First-principles data

PET-OMAD-S (machine-learned potential) gives Ag3Cu3SnSb (space group Pmm2, no. 25) a wavenumber of the lowest-lying optical phonon at the Brillouin zone centre (negative if imaginary) of 57.90 cm-1. DFT (PBE) predicts that Sr2HfSnO6 (space group P4/mmm, no. 123) has a mean atomic volume of 14.2 A^3/atom. r2SCAN meta-GGA gives TiSn2GeO8 (space group Cmm2, no. 35) (constrained to the HfSn2GeO8 lattice) an electron band mass of 0.97 m_e. DFT (PBE) gives ordered Ge1.5Si1.5N4 (space group C2, no. 5) (under uniaxial strain of -0.5% in the [100] direction) a strain energy per atom of 0.291 meV per atom and an applied uniaxial stress (σ > 0 for tension) of -1.628 GPa. PBE+D3(BJ) gives HgZnTe2 (space group P-4m2) a mean atomic volume of 32.0 A^3/atom. DFT (PBEsol) gives Mn2CoNi (space group Pmmm, no. 47) a magnetization M of 0.00 μB per atom. DFT (PBEsol) predicts that ordered In0.5Ga0.5P0.5Sb0.5 (space group Pm, no. 6) (remark: doubtful: it includes the strain energy of another functional's geometry) has a total energy with respect to the Pmm2-ordered phase of 8.185 meV per atom. DFT (PBE) gives TaNbS8 (space group P422) a formation energy from the elements of -0.60 eV/atom. r2SCAN+rVV10 predicts that ordered MoS0.75Se1.25 (space group P3m1, no. 156) (remark: doubtful: it includes the strain energy of another functional's geometry) has a formation energy from the elements of -0.85 eV/atom. revPBE+D3(BJ) gives InGaPAs (space group Cm) a mean atomic volume of 23.8 A^3/atom. PET-MAD-S 1.6 (machine-learned potential) gives Pd2Na (space group P6_3/mmc, no. 194) a c44 of 26.20 GPa, a Voigt-Reuss-Hill Poisson ratio ν_VRH of 0.316, an isotropic aggregate VP of 4.239 km/s, a polycrystalline shear wave velocity of 2.200 km/s and a ΘD (elastic) of 281.0 K. DFT (PBE) predicts that L10 NiZn (space group P4/mmm) (-0.5% uniaxial strain along [110]) has a wavenumber of the lowest-lying optical phonon at the Brillouin zone centre (negative if imaginary) of 204.7 cm-1. r2SCAN meta-GGA predicts that ordered Ga0.5Al0.5BN2 (space group Amm2, no. 38) (under uniaxial strain of -1% in the [100] direction) has a mean atomic volume of 8.2 A^3/atom. DFT (PBEsol) predicts that HfNbTiN3 (space group P3m1, no. 156) has a formation energy from the elements of -1.71 eV/atom. DFT (PBEsol) gives Ti2CuAl (space group Pmmm, no. 47) (under +1.5% shear between [001] and [100]) a density of states within about 0.2 eV of the Fermi energy of 0.962 states/eV per atom, a strain energy per atom of 0.462 meV per atom and a shear component of the stress tensor of 0.657 GPa. rev-vdW-DF2 predicts that ordered PbSi1.5Ge0.5C2 (space group P3m1, no. 156) (ε_biax = -0.75% in the (0001) plane) has a calculated band-gap energy of 0.00 eV. DFT (PBE) predicts that Ru5Pt3Ag2 (space group Cmmm, no. 65) (under uniaxial strain of -1.5% in the [100] direction) has a density of states within about 0.2 eV of the Fermi energy of 1.465 states/eV per atom, a spin polarization near the Fermi level of 0.44 %, a maximum site-projected spin moment of 0.339 μ_B, a strain energy per atom of 2.367 meV per atom and an applied uniaxial stress (σ > 0 for tension) of -3.271 GPa. LDA+SOC predicts that cubic InP (space group F-43m, no. 216) has a calculated direct band gap of 0.399 eV. When InP (F-43m) is measured, the band gap is 1.42 eV (zincblende, 0 K). DFT (PBE) gives ScBiAl2O6 (space group R3, no. 146) a mean atomic volume of 10.7 A^3/atom. DFT-LDA predicts that karelianite (V2O3) (+1.5% biaxial strain in (0001), no Poisson relaxation) (remark: doubtful) has a density of states within about 0.2 eV of the Fermi energy of 0.433 states/eV per atom and a spin polarization near the Fermi level of 19.42 %. HSE06@PBE gives Mg2ZnO3 (space group P-3m1, no. 164) (ε_biax = -2.4% in the (0001) plane) a calculated direct band gap of 5.273 eV. rSCAN predicts that NiSi2 (space group Fm-3m, no. 225) has a mean atomic volume of 13.1 A^3/atom. Experiment gives it a volume of 13.17 Å³/atom (diffraction). r2SCAN meta-GGA gives TiAl2 (space group Fm-3m, no. 225) a density of states within about 0.2 eV of the Fermi energy of 0.642 states/eV per atom and a Fermi-surface average of vF of 4.608 10⁵ m/s. PET-OMat-S (machine-learned potential) gives HfWO5 (space group Pm) an incompressibility of 117 GPa. GFN1-xTB (tight binding) predicts that 4H-SiC (ε_biax = +0.8% in the (11-20) plane) (remark: doubtful) has an electron band mass of 0.54 m_e. When unstrained SiC (4H, P63mc) is measured, the electron mass is 0.36 m_e (conductivity). PET-OMat-S (machine-learned potential) gives Fe3Co2Mn (space group P4/mmm, no. 123) a formation energy from the elements of 0.00 eV/atom. DFT (PBE) predicts that TiSiC2 (space group P3m1, no. 156) (ε_biax = -2% in the (0001) plane) has a cell length a of 3.184 Å, a c of 5.266 Å, a D_calc of 3.591 g cm⁻³, a mean nearest-neighbor separation of 1.918 Å, a shortest C–X distance (X in the first shell) of 1.892 Å and a maximum first-shell bond length around carbon of 2.121 Å. GFN1-xTB (tight binding) gives Co2NiSi6 (space group I4/mmm) (+2% uniaxial strain along [100]) (remark: without LO-TO splitting) a highest Γ-point phonon frequency of 370 cm-1. PET-MAD-S 1.6+D3(BJ) (machine-learned potential) predicts that YGaAlN3 (space group Cm, no. 8) (under uniaxial strain of -0.75% in the [001] direction) has a mean atomic volume of 12.6 A^3/atom. DFT-LDA gives Cu2OSe (space group P3m1, no. 156) a formation energy from the elements of -0.26 eV/atom. DFT (PBEsol) gives ZrVSe4 (space group Pc, no. 7) (ε_biax = -1.2% in the (001) plane) a magnetization M of 0.17 μB per atom. HSE06@PBE predicts that a freestanding sheet of ordered W0.5Mo0.5Se1.5Te0.5 (in-plane uniaxial ε = +1.5%, ⊥ shortest lattice translation) has a calculated direct band gap of 1.762 eV.